DFT results

HSEsol predicts that LaO₄P (space group P2₁/c, #14) has an elastic stiffness constant C33 of 192 GPa, an elastic stiffness constant C44 of 49.9 GPa and an elastic stiffness constant C66 of 49.6 GPa. LDA gives LiClO4 (space group Pnma) an enthalpy of formation of -0.9 eV/atom. Measurements on LiClO4 (Pnma) find a formation enthalpy of -380.74 kJ/mol (298.15 K). r²SCAN gives cubic Br₆Rb₂Sn an average volume per atom of 35 A^3/atom. BLYP gives double perovskite Ba₂NiO₆W (remark: in its own antiferromagnetic order) a magnetic moment per atom of 0.0 μB/atom. PBE+D3 predicts that anglesite (O₄PbS) (remark: D3 may have made this false) has an average volume per atom of 14 A^3/atom. r2SCAN with its own U and V predicts that scheelite SrWO4 (space group I41/a) (on the r2SCAN structure) has a calculated bandgap energy of 5.6 eV. PBE0 predicts that α-quartz-type AsGaO₄ has an a of 5.085 Å and a c-axis lattice parameter of 11.491 Å. In the lab, it shows a = 4.997, c = 11.386 Å (experimental value quoted from Cambon et al.). optB88-vdW gives uraninite (O₂U) a shear modulus (isotropic average) of 90.6 GPa, an effective isotropic Young modulus Y of 237 GPa, a ν (polycrystalline) of 0.309, an elastic stiffness constant C11 of 378 GPa, an elastic stiffness constant C12 of 121 GPa and an elastic stiffness constant C13 of 121 GPa. In experiments on it, the shear modulus is 87.6 GPa (298 K, isotropic average from single-crystal elastic constants), the Young's modulus is 219 GPa (fluorite, ceramic, 300 K, corrected to full density, sound speeds), the Poisson's ratio is 0.3, the C11 is 389 GPa (uraninite, 298 K) and the C12 is 121 GPa (cubic, single crystal, 298 K). AM05 gives α-B₄Na₂O₇ an average volume per atom of 12 A^3/atom. Measurements on it find a volume of 10.13 Å³/atom (diffraction). r²SCAN predicts that BaFe2Se3 (space group Pnma) has an average volume per atom of 25 A^3/atom. Experimentally, it has a volume of 24.50 Å³/atom (5 K, diffraction). revTPSS predicts that CdI2-type Br₂Co (remark: it relaxed far from the starting structure) has a spin moment at the Co site of 2.53 Bohr magnetons. When it is measured, the ordered moment is 2.8 μB (hexagonal, for Co, neutron diffraction). r2SCAN0 predicts that AlGdO₃ perovskite (space group Pnma, #62) has a calculated minimum direct band gap of 7.94 eV. In the lab, AlGdO3 (Pnma) shows an optical gap of 7.08 eV (host exciton energy). BEEF-vdW predicts that PbB4O7 (space group Pmn21) has an enthalpy of formation of -2.2 eV/atom. As measured, it has a formation enthalpy of -2858 kJ/mol (298 K). MACE-MPA-0 (a learned potential that was trained on PBE), at its own relaxed structure and not DFT's predicts that K₂O₅Si₂ (space group Cc, #9) has an enthalpy of formation of -2.5 eV/atom. When it is measured, the formation enthalpy is -2.889 eV/atom (monoclinic, 298 K). GGA-PBE predicts that LaRu4Sb12 (space group Im-3) has an enthalpy of formation of -0.3 eV/atom. r2SCAN0 gives cubic perovskite GeO₃Sr an elastic stiffness constant C33 of 366 GPa, an elastic stiffness constant C44 of 178 GPa and an elastic stiffness constant C66 of 178 GPa. r2SCAN+D3 predicts that iron bromide (FeBr₂) (space group P3̄m1, #164) (remark: D3 may have made this false; in its own antiferromagnetic order) has a magnetic moment per atom of 0.0 μB/atom. Experimentally, it has a saturation moment per atom of 1.416 μB (in a saturating field, 4.2 K, magnetization above the metamagnetic transition at 3.15 T). G0W0 from r2SCAN, plus r2SCAN's shift by spin-orbit coupling gives barium tin sulfide (BaSn₂S₅) (space group Pccn, #56) (cell and ions relaxed in r2SCAN+rVV10) a calculated bandgap energy of 2.8 eV. Measurements on BaSn2S5 (orthorhombic) find a band gap of 2.35 eV (single crystal, approximate value). HSEsol predicts that barium yttrium gallium telluride (Ba₂YGaTe₅) (space group Cmc2₁, #36) has a calculated bandgap energy of 1.0 eV. Measurements on Ba2YGaTe5 (Cmc21) find a band gap of 1.08 eV (powder, diffuse reflectance). r2SCAN0 predicts that ZrPd intermetallic (space group Cmcm, #63) has an average volume per atom of 19 A^3/atom. B3LYP predicts that Ca2Fe2O5 (space group Pnma) has an a of 5.503 Å, a cell length b of 14.792 Å and a c-axis lattice parameter of 5.612 Å. Experimentally, Ca2Fe2O5 (Pnma) has a = 5.425, b = 14.769, c = 5.598 Å (diffraction, on the paper's own axes). B3LYP gives rock-salt FRb (space group Fm3̄m, #225) a static k value of 7. As measured, it has a static permittivity of 6.5 (NaCl structure, 300 K, 500 Hz to 20 MHz). rev-vdW-DF2 predicts that Cl₄Te (space group C2/c, #15) has an enthalpy of formation of -0.8 eV/atom. Measurements on it find a formation enthalpy of -77.2 kcal/mol (298 K). revPBE+D3 gives barium cobalt fluoride (BaCoF₄) (space group Cmc2₁, #36) an a of 4.243 Å, a cell length b of 14.860 Å and a c-axis lattice parameter of 5.924 Å. In the lab, it shows a = 4.217, b = 14.657, c = 5.866 Å (296 K, diffraction, on the paper's own axes). r2SCAN+D4 predicts that cobalt phosphide (CoP₂) (space group P2₁/c, #14) has an average volume per atom of 13 A^3/atom. r2SCAN+U predicts that rhodochrosite (MnCO3) (space group R-3c) has an average volume per atom of 10 A^3/atom. Experiment gives MnCO3 (R-3c) a volume of 10.29 Å³/atom (295 K, diffraction). r2SCAN0 gives CrB-type SiY (space group Cmcm, #63) an a of 4.279 Å, a cell length b of 10.552 Å and a c-axis lattice parameter of 3.817 Å. As measured, SiY (Cmcm) has a = 4.25 Å (on the paper's own axes). LDA predicts that rubidium lead bromide (RbPb₂Br₅) (space group I4/mcm, #140) has an average volume per atom of 29 A^3/atom. When it is measured, the volume is 32.05 Å³/atom (diffraction). revPBE predicts that cerium cobalt boride (CeCo₃B₂) (space group P6/mmm, #191) has an enthalpy of formation of -0.5 eV/atom. optB86b-vdW gives L12 CoPt₃ a magnetic moment per atom of 0.7 μB/atom. In the lab, CoPt3 (Pm-3m) shows a saturation moment per atom of 0.7 μB. r²SCAN gives Mo (space group Im3̄m, #229) a shear modulus (isotropic average) of 127 GPa, an effective isotropic Young modulus Y of 330 GPa, a ν (polycrystalline) of 0.299, an elastic stiffness constant C11 of 495 GPa, an elastic stiffness constant C12 of 163 GPa and an elastic stiffness constant C13 of 163 GPa. Measurements on it find a shear modulus of 126 GPa (polycrystal, 293 K), a Young's modulus of 324 GPa (bcc), a Poisson's ratio of 0.307, a C11 of 460 GPa (single crystal, 293 K, ultrasonic) and a C12 of 176 GPa (single crystal, 293 K, ultrasonic). r2SCAN0 gives hexagonal B₂Ta a shear modulus (isotropic average) of 228 GPa, an effective isotropic Young modulus Y of 558 GPa, a ν (polycrystalline) of 0.223, an elastic stiffness constant C11 of 676 GPa, an elastic stiffness constant C12 of 138 GPa and an elastic stiffness constant C13 of 222 GPa. Experimentally, it has a shear modulus of 228 GPa (powder) and a Young's modulus of 551 GPa (powder).